monoclinic Rb5Sn2I3 [No. 5] by r2SCAN+rVV10 -> ΔE_f -1.1 eV atom⁻¹
tetragonal zircon BiVO4 [I41/amd] by r2SCAN+U -> ΔE_f -2.0 eV atom⁻¹
TlAuBrCl [Ima2] by r2SCAN meta-GGA -> atomic volume 30 Å³/atom
orthorhombic Co3CrO4(OH)4 [No. 19] by r2SCAN+rVV10 -> maximum on-site magnetic moment 2.34 Bohr magnetons, μ_0M_s 0.00 T, lowest energy among non-FM spin configurations, referenced to FM -5 meV per magnetic atom
orthorhombic Cs2PbO3 [No. 63] by HSE06 hybrid DFT -> computed bandgap energy 3.0 eV
monoclinic CaO3(BrO3) [No. 11] by r2SCAN meta-GGA -> density ρ 2.66 g/cm^3, energy above the lowest-energy combination of other phases 178 meV per atom, cohesive energy 3.24 eV atom⁻¹
MgV2B6 [P6/mmm] by DFT (PBE) -> density ρ 4.18 g/cm^3, cohesive energy 6.07 eV atom⁻¹, N(E_F) 0.38 per eV per atom
orthorhombic YOBr (yttrium oxybromide) [No. 63] by r2SCAN+D3 -> magnetic moment 0.0 μB/atom
tetragonal ZnInAlTe4 [No. 82] by HSEsol -> atomic volume 31 Å³/atom
Mn4Ni3CuSb4 [P-43m] by r2SCAN meta-GGA -> density ρ 7.51 g/cm^3, energy above the lowest-energy combination of other phases -4 meV per atom, cohesive energy 3.74 eV atom⁻¹, N(E_F) 0.22 per eV per atom
MnTa2O6 [P42/mnm] by PBE+U -> maximum on-site magnetic moment 4.23 Bohr magnetons, μ_0M_s 0.00 T, lowest energy among non-FM spin configurations, referenced to FM -4 meV per magnetic atom
CdZrF6 [Fm-3m] by HSE06 hybrid DFT -> computed minimum vertical gap between the valence and conduction bands 8.51 eV, density ρ 3.46 g/cm^3, energy above the lowest-energy combination of other phases -44 meV per atom
antiperovskite Mn3SnN [Pm-3m] by r2SCAN meta-GGA -> bulk modulus B 90 GPa
cubic NaLiO [No. 215] by r2SCAN meta-GGA -> ΔE_f -1.6 eV atom⁻¹
cubic GdPt2Zn [No. 225] by DFT (PBE) -> ΔE_f -0.8 eV atom⁻¹
tetragonal K4Ag2O [No. 139] by r2SCAN meta-GGA -> magnetic moment 0.0 μB/atom
orthorhombic CsCu2I3 [No. 63] by r2SCAN+rVV10 -> atomic volume 34 Å³/atom [expt.: volume = 35.30 Å³/atom (diffraction)]
cubic ZrPtGe [No. 216] by r2SCAN meta-GGA -> computed minimum vertical gap between the valence and conduction bands 2.15 eV
hexagonal CoNi3 [No. 194] by DFT (PBE) -> magnetic moment 0.9 μB/atom [expt.: Co0.25Ni0.75 (alloy, fcc, Fm-3m): saturation moment per atom = 0.876 μB (298 K)]
orthorhombic LiNi2FeO4 [No. 65] by r2SCAN+U -> density ρ 5.56 g/cm^3, energy above the lowest-energy combination of other phases 12 meV per atom
orthorhombic Mg2CoO3 [No. 71], gap: HSE06, wavelength: 400, thickness: 500 by an independent-particle absorption spectrum (r2SCAN+U, shifted to HSE06's gap) -> Abbe value 42.4
TlRu(SO4)2 [R-3] by r2SCAN meta-GGA (remark: the magnetic order is undecided) -> maximum on-site magnetic moment 0.64 Bohr magnetons, μ_0M_s 0.00 T, lowest energy among non-FM spin configurations, referenced to FM 0.0 meV per magnetic atom
tetragonal LuU4N5 [No. 139] by PET-OMat -> thermal pressure coefficient at 300 K from a machine-learning potential 3.61 MPa/K
La2YMn3P3O3 [P4/nmm] by PBEsol+DMFT at 600 K -> share of the density of states projected onto magnetic ions at the poorer edge of that gap 39 %
trigonal Y2Mg3PdSb4 [No. 164] by HSE06 hybrid DFT -> computed bandgap energy 0.5 eV
orthorhombic BaAl2S4 (barium thioaluminate) [No. 70] by r2SCAN meta-GGA -> magnetic moment 0.0 μB/atom
rhombohedral K2NiPdF6 [No. 155] by r2SCAN+U -> magnetic moment 0.0 μB/atom
monoclinic MnFeF6 [No. 12] by r2SCAN+U -> atomic volume 17 Å³/atom
TmIrGe2 [Immm] by r2SCAN meta-GGA -> atomic volume 19 Å³/atom
orthorhombic Sr2CrOsO6 [No. 51] by r2SCAN+U -> density ρ 7.15 g/cm^3, energy above the lowest-energy combination of other phases 28 meV per atom
tetragonal Tb2Mg [No. 139] by DFT (PBE) -> atomic volume 29 Å³/atom
monoclinic CaBeSiO4 [No. 9] by DFT (PBE) -> ΔE_f -2.9 eV atom⁻¹